Simulation summary

DFT (r2SCAN) run on trigonal Ge2InSbTe5 [P3m1], Bi on the Te site (site 3 of 5), 1 of 20 replaced finished: density of states within about 0.4 eV of the Fermi level = 0.266 states/eV per atom
DFT-PBE run on monoclinic ordered In0.5Ga1.5O3 [Cm], neutral vacant O site (site 4 of 6), 30-atom supercell, referenced to the pure elements finished: defect formation energy = 4.07 eV
DFT-PBEsol run on β-nickel monohydride(110), film 11.7 angstroms in thickness finished: density of states within about 0.2 eV of the Fermi level = 0.537 states/eV per atom
DFT-PBE run on Al3PAs2 [Cm] (remark: doubtful) finished: hole mass (harmonic mean over directions) = 0.300 m_e
DFT (LDA) run on rhombohedral GeBi2Te4 [R3m], 2D slab, number of layers: 1 finished: cleavage energy = 0.33 J/m²
DFT (r2SCAN) run on hexagonal Cu3Sn(0001) [P63/mmc], film 8.5 angstroms in thickness (remark: doubtful) finished: work function = 4.57 eV
DFT-PBE run on YF3 [Pnma] finished: lattice constant a = 6.193 Å, lattice constant b = 6.921 Å, lattice constant c = 4.821 Å [experimental value: a = 6.367, b = 6.858, c = 4.393 Å (orthorhombic beta-YF3 type, 293 K, Pnma setting, X-ray diffraction, on the paper's own axes)]
DFT-PBEsol run on orthorhombic HfSnO4 [Pmma] finished: static permittivity = 6.7
rev-vdW-DF2 run on orthorhombic CoNiGe2(010) [Pmc21], film 17.9 angstroms in thickness finished: work function = 4.66 eV
WC run on monoclinic CaFe2Si4O12 [C2], N on the O site (site 5 of 6), 1 of 24 replaced (remark: not the ground state) finished: net spin moment of the cell = 19 μB, largest spin moment on one atom = 4.043 μB
rev-vdW-DF2 run on ZrTiGe2Si2 [F222] finished: density of states within about 0.2 eV of the Fermi level = 0.366 states/eV per atom
DFT (r2SCAN) run on w-BN [P63mc], S substituting for N, 1 in 18 finished: lattice constant a = 2.580 Å, lattice constant c = 4.280 Å, mean distance from the doped site to its 4 nearest neighbours = 1.796 Å, change in volume per atom = 4.354 %
BLYP run on monoclinic CoPd(001) [C2/m], film 8.7 angstroms in thickness finished: density of states within about 0.2 eV of the Fermi level = 1.298 states/eV per atom, spin polarisation near the Fermi level = -79.86 %, largest spin moment on one atom = 1.920 μB
DFT (r2SCAN) run on Li2MgBi [P4/mmm] finished: density of states within about 0.4 eV of the Fermi level = 0.210 states/eV per atom, shear modulus (Hill average) = 28.99 GPa, Young's modulus (Hill average) = 67.25 GPa, elastic constant C11 = 87.62 GPa, elastic constant C12 = 14.00 GPa, elastic constant C13 = 9.07 GPa
PET-MAD-S 1.6 (machine-learned potential) run on tetragonal AuTlSe2(100) [I-4m2], film 5.5 angstroms in thickness finished: surface energy = 0.14 J/m²
MACE-MPA-0 (machine-learned potential) run on monoclinic Mo4Re [C2/m] (remark: without LO-TO splitting) finished: top optical phonon = 219 cm⁻¹